Simulation summary

TiPtS3Se (space group P3m1), +0.8% biaxial strain in the (0001) plane by r²SCAN+D3(BJ) (remark: doubtful: the gap is so narrow that the bands may be crossed or inverted) -> calculated band gap 0.10 eV
AlAuCa (space group No. 189), fixed CaCuAl cell by HISS -> calculated band gap 0.00 eV
HgMgF$_{4}$ (space group No. 123) by HSE12s -> calculated band gap 4.60 eV
AlCdCuS$_{3}$ (space group No. 8) by DFT-LDA -> calculated band gap 0.80 eV
IrHf$_{2}$ (space group No. 140) by r2SCAN meta-GGA -> calculated band gap 0.00 eV
In$_{2}$GaAlN$_{4}$ (space group P$\bar{4}$2m, no. 111), ε$_{biax}$ = -3% in the (001) plane, all other strains zero by PBEsol+D3(BJ) -> calculated band gap 0.98 eV
In$_{2}$Se$_{5}$S (space group No. 1), +2% [001] uniaxial strain by HSE06+D3(BJ) -> calculated band gap 1.37 eV
tungsten(IV) telluride (WTe$_{2}$) (space group No. 160), under biaxial strain of +3% in the (0001) plane, other dimensions fixed by DD-RSH-CAM -> calculated band gap 0.88 eV; vs expt.: WTe2 (Pmn21): band gap 0.07 eV (nanostructure, 1 layer, micro-focus laser ARPES at 30-40 K)
Cu$_{5}$Ge (space group No. 155), under biaxial strain of +0.8% in the (0001) plane by r²SCAN-L -> calculated band gap 0.00 eV
SnPb$_{2}$MgS$_{4}$ (space group No. 10), +2.4% [100] uniaxial strain by r2SCAN meta-GGA -> calculated band gap 0.00 eV
HgCdSe$_{2}$ (space group No. 31) by TASK -> calculated band gap 0.80 eV
SnCdSiO$_{5}$ (space group No. 15), uniaxially strained by -2.4% along [001], zero transverse strain by r2SCAN meta-GGA -> calculated band gap 3.24 eV
LaCN$_{2}$I (space group No. 11) by r²SCAN50 -> calculated band gap 5.63 eV
stannite CZGeSe (space group No. 121), -2.4% [100] uniaxial strain by LAK -> calculated band gap 0.36 eV; vs expt.: unstrained Cu2ZnGeSe4 (I-4): band gap 1.38 eV (powder, diffuse reflectance)
tritin tetranitride (Sn$_{3}$N$_{4}$) (space group No. 166) by LAK -> calculated band gap 0.54 eV; vs expt.: Sn3N4 (γ, spinel, Fd-3m): band gap 1.55 eV
AgCuHgSnS4 (space group I-4) by B3LYP -> calculated band gap 1.04 eV